With DFT (PBE), we obtain for zinc-blende InAs [#216] a cell volume per atom of 30.0 Å^3/atom. Measurements on it find a volume of 27.79 Å³/atom (diffraction).